Simulation summary

Crystal & Space group & System & Functional & Remark & Calculated band-gap energy [eV] & lab value \\
\hline
orthorhombic BAlN2 & No. 31 & - & r2SCAN+rVV10 & - & 4.68 & - \\
InGaN2 & R-3m & - & PBE0 & - & 2.17 & In0.5Ga0.5N (alloy, wurtzite, P63mc): band gap = 1.75 eV (film, 295 K, optical absorption) \\
rhombohedral ScAlN2 (11-20) & No. 160 & 9.8 Å slab & hybrid DFT (HSE06) & - & 2.96 & - \\
antifluorite rubidium selenide (110) & - & 23.0 Å slab & PBE0@PBE & - & 3.10 & - \\
monoclinic HfO2 & P21/c & (010) surface, 7.8 Å film & HSE03 & - & 2.83 & bulk HfO2 (monoclinic, P21/c): band gap = 5.7 eV \\
monoclinic FeTi2S4 (001) & No. 12 & 10.0 Å slab & r2SCAN+rVV10 & doubtful & 0.00 & - \\
cubic calcium stannate & - & - & DFT (PBE) & doubtful & 1.35 & CaSnO3 (Pnma): optical gap = 4.44 eV (at an unstated temperature) \\
orthorhombic K3TaNbSbO9 & No. 38 & - & HSE06@PBE & - & 4.13 & - \\